{"compound": "orthorhombic hafnium iron germanide HfFe₆Ge₆", "space_group": "Immm", "method": "r2SCAN meta-GGA", "cell volume per atom [Å³ per atom]": 13.8, "measured": "HfFe6Ge6 (P6/mmm): volume 13.47 Å³/atom (diffraction)"}